Simulation summary

| compound | symmetry | case | experiment | theory | remark | highest zone-center phonon frequency [cm⁻¹] |
|---|---|---|---|---|---|---|
| CaBi2SnO6 | R3 | - | - | DFT-PBEsol | without LO-TO splitting | 593 |
| Pb5SSeTe3 | R3m | - | - | MACE-MPA-0 (machine-learned potential) | doubtful: it relaxed to a cell whose proportions differ from the given one's by over 8%; without LO-TO splitting | 177 |
| SrCdBiF | P4/nmm | +1% uniaxial strain along [110] | - | DFT-HSE06 | without LO-TO splitting | 217 |
| chalcopyrite CdGeP2 | I-42d | -1% biaxial strain in the (110) plane | - | HISS | without LO-TO splitting | 419 |
| CH2N4 | P1 | under 6 GPa pressure | - | DFT (LDA) | without LO-TO splitting | 3252 |
| L10 TaIr | - | - | - | DFT (LDA) | without LO-TO splitting | 187 |
| Y3LuCo4 | Cm | at 5 GPa | - | DFT-PBEsol | without LO-TO splitting | 273 |
| In2AlAsSb2 | P3m1 | ε_biax = +2% in the (0001) plane | - | PET-OMat-S (machine-learned potential) | without LO-TO splitting | 326 |
| TiWCu | P4/nmm | - | - | PET-MAD-S 1.6 (machine-learned potential) | without LO-TO splitting | 270 |
| KTl2InF4 | Pm | - | - | DFT-r2SCAN | without LO-TO splitting | 306 |
| Sr2PtPd3 | R-3m | ε_biax = +0.8% in the (10-10) plane | - | DFT-r2SCAN | without LO-TO splitting | 208 |
| MgO | Fm-3m | - | highest zone-centre phonon = 396 cm⁻¹ (rocksalt, single crystal, 300 K, infrared spectroscopic ellipsometry) | DFT-r2SCAN | without LO-TO splitting | 399 |
| Ca4SSe3 | Cmmm | (001) in-plane biaxial strain of -3.6%, no out-of-plane cell relaxation | - | DFT-r2SCAN | without LO-TO splitting | 289 |
| W3Zn2CdIn6 | Fmmm | - | - | DFT-PBEsol | without LO-TO splitting | 211 |
| ZrCoNiZn | F-43m | +0.5% uniaxial strain along [111] | - | DFT-HSE06 | without LO-TO splitting | 233 |
| LuHfSbO6 | P312 | - | - | r2SCAN+D3(BJ) | without LO-TO splitting | 684 |